Computed values

Sb2S3 (antimony(III) sulfide) (R-3m), Se_S (3-fold site), 1 in 21; DFT (LDA); theoretical gap between filled and empty levels: 0.095 eV
Pt6Ag5Au (I4/mmm); DFT-PBEsol; volume: 15.7 Å³ per atom
Pt2Sn3 (P63/mmc), (0001) surface, 19.5 Å film; DFT-PBEsol; surface energy: 0.88 J/m²
hafnium tin oxide (Hf3SnO8) (I-42m); MACE-MPA-0+D3(BJ) (machine-learned potential); volume: 11.2 Å³ per atom
La3BiSc2Al2O12 (P-4); PW91 (remark: doubtful: it includes the strain energy of another functional's geometry); energy of formation: -3.20 eV per atom
yttrium scandium indium nitride (YSc3InN5) (R3m), H_i^{×}, 30-atom cell, from the pure elements; DFT-PBEsol; defect formation energy: 0.64 eV
ScBi2SbTe6, Cd_Bi (site 2 of 2) in a sheet, 1 in 4; DFT-PBE (remark: doubtful: it includes the strain energy of another functional's geometry); substitution energy: 0.49 eV
PtBi2 (platinum dibismuthide) (I4/mmm), (100) face, 10.2 Å film; DFT-PBE; work function: 4.39 eV
InGa3Se2S2 (P3m1); PBE+D3(BJ); energy of formation: -0.60 eV per atom
potassium molybdenum silver carbide (KMo2AgC2) (P-6m2), V_Ag^{×}, 24-atom cell; DFT (LDA); density of states within about 0.4 eV of the Fermi level: 0.689 states/eV per atom
InP (indium(III) phosphide) (P4/nmm), nanosheet, 2 layers; DFT (LDA); work function: 5.96 eV [lab value: InP (zincblende, F-43m): work function 4.65 eV]
C14 TaCo2 (P63/mmc), Fe substituting for Co (site 2 of 2), 4.17% Fe; DFT-PBEsol (remark: doubtful); net spin moment of the cell: 4.378 μB
AuGa2, (111) film, about 14 Å thick, with In for the outermost Ga; DFT-PBE; theoretical band gap: 0.00 eV
VO2 (vanadium(IV) oxide) (Pnma), (001) face, 12.6 Å film; DFT-PBEsol; work function: 4.55 eV [lab value: VO2 (P21/c): work function 4.81 eV]
potassium sodium germanide (KNaGe7) (P3m1), (11-20) face, 9.4 Å film; DFT (LDA); ionization potential: 3.09 eV
rock-salt YN (Fm-3m), (001) surface, 7.3 Å film; RPBE (remark: doubtful: it includes the strain energy of another functional's geometry); surface energy: 0.82 J/m²
VCrP2Se8 (C2), sheet, 1 layer; rVV10; net moment: 0.40 μB per atom
W2GeSi3(010) surface (Amm2), 4.6 Å film; DFT-PBEsol; density of states within about 0.2 eV of the Fermi level: 0.748 states/eV per atom
HfZrSe2Te2 (Pm), sheet, 2 layers; DFT-PBEsol (remark: doubtful); work function: 5.05 eV
CeSn3 intermetallic, (111) thin film, about 8 Å thick, with La for the outermost Ce; DFT (r2SCAN); work function: 3.86 eV
zirconium tin sulfide (ZrSnS4) (P2/m), nanosheet, 2 layers; DFT (LDA) (remark: doubtful: the gap is so narrow that the bands may be crossed or inverted); theoretical smallest direct gap: 0.633 eV
HfZr intermetallic, (11-20) thin film, about 10 Å thick; AM05 (remark: doubtful); density of states within about 0.2 eV of the Fermi level: 0.887 states/eV per atom
CaV2O6 (calcium metavanadate) (C2/m); DFT-PBE; shortest distance between two atoms: 1.636 Å
Cr3Ge (Pm-3n), neutral Ge vacancy, 32-atom cell; DFT-PBE; density of states within about 0.4 eV of the Fermi level: 0.742 states/eV per atom
cesium cadmium fluoride (Cs2CdF4) (I4/mmm), (001) face, 14.9 Å film; DFT-PBE; mean distance to the nearest neighbour: 2.492 Å; distance between the film's outermost nuclei: 11.90 Å; shortest distance between two atoms: 2.213 Å
Al2CS(11-20) surface (P3m1), 8.6 Å film; DFT-PBE (remark: doubtful: it includes the strain energy of another functional's geometry); surface energy: 1.08 J/m²
hafnium zirconium selenide (Hf3ZrSe8) (P2/m), V_Hf^{×} (site 1 of 3), 24-atom cell; PBE+D3(BJ) (remark: doubtful: the moment doesn't fit the electron count, so bands are partly filled on this k-mesh); net spin moment of the cell: 1.222 μB; largest spin moment on one atom: 0.123 μB
potassium mercury phosphide (K4HgP2) (R-3m); DFT (r2SCAN); volume: 35.8 Å³ per atom [lab value: volume 35.78 Å³/atom (diffraction)]
WMo3N2 (Imm2); RPBE (remark: doubtful: it includes the strain energy of another functional's geometry); energy of formation: -0.21 eV per atom
Cd5SeTe4 (R3m), Bi_Te (site 1 of 4), 1 in 16; r²SCAN+rVV10 (remark: doubtful: the moment doesn't fit the electron count, so bands are partly filled on this k-mesh); net spin moment of the cell: 0.778 μB; largest spin moment on one atom: 0.183 μB
NbWAl10 intermetallic (P312), Zr_Nb, 1 in 4; DFT-PBE (remark: doubtful); density of states within about 0.4 eV of the Fermi level: 0.340 states/eV per atom
CrFeSeTe(11-20) surface (P3m1), 7.7 Å film; DFT-PBEsol; net moment: 1.16 μB per atom